First-principles data

AlCu3Ti4 (space group P4mm), point defect V(Cu)^0 (site 3 of 3), 32-atom cell, chemical potentials of the pure elements by MACE-MPA-0 (machine-learned potential) => E_form 1.03 eV
mcbirneyite (copper(II) orthovanadate), (001) facet, 12.1 Å slab by GGA-PBEsol => net magnetization 0.08 μB/atom
CuNiLaSi2 (space group I-4m2), (100) facet, 6.1 Å slab by GGA-PBEsol => N(E) within ~0.2 eV of E_F 0.652 states/eV per atom
PtLa (space group Cmcm) by r²SCAN => unit cell dimension a 3.991 Å, b-axis lattice constant 11.18 Å, c lattice constant 4.532 Å; vs experiment: a = 3.974, b = 11.037, c = 4.558 Å (on the paper's own axes)
Pd2LaMgGe2 (space group P-3m1) by v2-sregTM => computed energy band gap 0.00 eV
Ta6Li6O17N (space group P1) by GGA-PBEsol (remark: doubtful: the cell isn't fully relaxed) => maximum site-projected spin moment 0.595 μ_B
InNb3 (space group Pm-3n), point defect Cr(Nb), substituted fraction x = 1/24 by GGA-PBEsol (remark: doubtful) => net spin magnetic moment per cell 3.045 μ_B
InGaPSb (space group I212121), neutral Ga-on-Sb antisite, 32-atom cell by r²SCAN+rVV10 => computed widest gap in the density of states around E_F 0.435 eV, computed E_LUMO − E_HOMO 0.000 eV
Sn2In3PtY3 (space group P-62m), (10-10) facet, 13.0 Å slab by rev-vdW-DF2 (remark: doubtful: it includes the strain energy of another functional's geometry) => surface energy σ 0.76 J/m2
Ta3MoGa2C2 (space group P3m1), (11-20) surface, 6.2 Å film by r²SCAN => N(E) within ~0.2 eV of E_F 0.528 states/eV per atom
dititanium nitride (Ti2N) (space group P-31m), (10-11) facet, 12.9 Å slab by DFT-LDA (remark: doubtful: it includes the strain energy of another functional's geometry) => surface energy σ 2.70 J/m2
FeRbO6I (space group P312), (11-20) facet, 5.0 Å slab by r²SCAN => mean nearest-neighbour (NN) spacing 1.887 Å, vertical distance between the film's topmost and bottommost nuclei 5.070 Å, shortest interatomic distance d_min 1.626 Å
Ru2Si (space group C2/m), point defect V(Ru)^0 (12-fold site), 36-site supercell, μ_Si at the Si-rich limit by HSE (remark: doubtful: it includes the strain energy of another functional's geometry) => E_form 2.08 eV
Co4AsSb3 (space group Pmm2), point defect Bi(As), substituted fraction x = 1/4 by BEEF-vdW => N(E) within ~0.4 eV of E_F 0.726 states/eV per atom
ZnNi6Fe (space group P4/mmm), point defect H(i)^0, 32-atom cell, chemical potentials of the pure elements by GGA-PBEsol => E_form -0.31 eV
CdPb2SSe2 (space group Imm2), (100) facet, 10.3 Å slab by HSE12s (remark: doubtful) => work function Φ 4.49 eV